ScCrTeO6 (space group P-31c)
functional: HSE06 hybrid DFT
mean atomic volume: 11 Å3/atom

CdInCrS4 (space group Imma)
functional: r2SCAN+rVV10
mean atomic volume: 21 Å3/atom

TcFe12 (space group R-3)
functional: r2SCAN meta-GGA
mean atomic volume: 12 Å3/atom

Mn5Si3-type Zr₅Si₃ (space group P6₃/mcm)
functional: r2SCAN+rVV10
mean atomic volume: 19 Å3/atom
expt.: volume = 18.71 Å³/atom (diffraction)

Lu3Y (space group P63/mmc)
functional: r2SCAN meta-GGA
mean atomic volume: 30 Å3/atom

Ba2Sn3O8 (space group C2/m)
functional: HSEsol
mean atomic volume: 16 Å3/atom

Ti2PtAl3 (space group Cmmm)
functional: r2SCAN meta-GGA
mean atomic volume: 15 Å3/atom

high-pressure clinoenstatite (MgSiO₃) (space group C2/c)
functional: r2SCAN+U
mean atomic volume: 10 Å3/atom
expt.: MgSiO3 (Pbca): volume = 10.41 Å³/atom (diffraction)

ordered MgTe₀.₂₅Se₀.₇₅ (space group R3m)
functional: HSE06 hybrid DFT
mean atomic volume: 28 Å3/atom

hexagonal Mn3Ge (space group P63/mmc)
functional: r2SCAN meta-GGA
mean atomic volume: 14 Å3/atom

SrAg₂ intermetallic (space group Imma)
functional: r2SCAN+rVV10
mean atomic volume: 25 Å3/atom
expt.: volume = 25.57 Å³/atom (diffraction)

spinel Al₂CdSe₄
functional: r2SCAN+rVV10
mean atomic volume: 23 Å3/atom
expt.: Al2CdSe4 (I-4): volume = 25.20 Å³/atom (diffraction)